{"compound": "CSi₃", "space_group": "No. 156", "method": "DFT-LDA", "atomic volume [Å^3/atom]": 14.3}
{"compound": "SnMoSe₄", "space_group": "No. 156", "method": "rev-vdW-DF2", "atomic volume [Å^3/atom]": 23.4}
{"compound": "KSe₃Cl", "space_group": "No. 160", "method": "DFT-LDA", "atomic volume [Å^3/atom]": 28.8}
{"compound": "In₄Al₂P₅Sb", "space_group": "No. 6", "system": "-1.5% axial strain in the [001] direction", "method": "PET-OMAD-S (machine-learned potential)", "atomic volume [Å^3/atom]": 24.7}
{"compound": "Ni₃In₂Sb₂", "space_group": "No. 12", "system": "-1.5% equibiaxial strain in (001)", "method": "DFT (PBEsol)", "atomic volume [Å^3/atom]": 17.4}
{"compound": "Cs₂CuF₄", "space_group": "No. 139", "method": "MACE-MPA-0 (machine-learned potential)", "atomic volume [Å^3/atom]": 20.0}
{"compound": "layered LiNiO₂", "space_group": "No. 166", "method": "DFT (PBE)", "atomic volume [Å^3/atom]": 8.6}
{"compound": "AlCNi₃", "space_group": "No. 221", "system": "+4.5% axial strain in the [110] direction", "method": "PET-OMAD-S (machine-learned potential)", "atomic volume [Å^3/atom]": 10.5}
{"compound": "Mg₃SnO₄", "space_group": "No. 65", "method": "r2SCAN meta-GGA", "atomic volume [Å^3/atom]": 11.2}
{"compound": "SnO2", "space_group": "P3121", "system": "at 5 GPa", "method": "PW91", "atomic volume [Å^3/atom]": 14.3, "measured": "SnO2 (P42/mnm) at ambient pressure: volume 11.92 Å³/atom (diffraction)"}
{"compound": "Cd4SSe2Te", "space_group": "Pm", "system": "-1% biaxial strain in the (001) plane", "method": "r2SCAN meta-GGA", "atomic volume [Å^3/atom]": 29.2}
{"compound": "BAs", "space_group": "No. 187", "method": "r2SCAN+rVV10", "atomic volume [Å^3/atom]": 18.6, "measured": "BAs (F-43m): volume 13.63 Å³/atom (diffraction)"}
{"compound": "Al2AsPO8", "space_group": "P222", "method": "PBE+D3(BJ)", "atomic volume [Å^3/atom]": 14.6}
{"compound": "MnCo", "space_group": "No. 187", "system": "+3% axial strain in the [0001] direction", "method": "r2SCAN meta-GGA", "atomic volume [Å^3/atom]": 10.3}
{"compound": "MnFe₄Co₃", "space_group": "No. 35", "system": "+0.75% equibiaxial strain in (001)", "method": "MEAM (force field)", "atomic volume [Å^3/atom]": 11.6}
{"compound": "NiAs-type MoN", "space_group": "P63/mmc", "method": "PW91", "atomic volume [Å^3/atom]": 10.1, "measured": "MoN (P63mc): volume 10.01 Å³/atom (diffraction)"}
{"compound": "SiO2", "space_group": "P6422", "system": "+1.5% uniaxial strain along [1-100]", "method": "PET-OMAD-S (machine-learned potential)", "atomic volume [Å^3/atom]": 13.9, "measured": "unstrained SiO2 (P6222): volume 13.23 Å³/atom (diffraction)"}
{"compound": "CuInTe2", "space_group": "I-42d", "method": "DFT-LDA", "atomic volume [Å^3/atom]": 28.4, "measured": "volume 29.33 Å³/atom (diffraction)"}
{"compound": "tiemannite (HgSe)", "system": "+1.2% equibiaxial strain in (111)", "method": "Stillinger-Weber (force field)", "atomic volume [Å^3/atom]": 28.5, "measured": "unstrained HgSe (F-43m): volume 28.07 Å³/atom (diffraction)"}
{"compound": "WMoS2Se2", "space_group": "P-6m2", "method": "DFT-LDA", "atomic volume [Å^3/atom]": 18.2}
{"compound": "Hg₂SeTe", "space_group": "No. 160", "method": "Stillinger-Weber (force field)", "atomic volume [Å^3/atom]": 30.8}
{"compound": "ZrPt₇Si₈", "space_group": "No. 6", "method": "MACE-MPA-0 (machine-learned potential)", "atomic volume [Å^3/atom]": 15.7}
{"compound": "In₂AsSb", "space_group": "No. 115", "method": "PBE+D3", "atomic volume [Å^3/atom]": 32.5}
{"compound": "Nb₂AlC MAX phase", "space_group": "No. 194", "system": "-1.5% equibiaxial strain in (0001)", "method": "PET-OMat-S (machine-learned potential)", "atomic volume [Å^3/atom]": 14.6}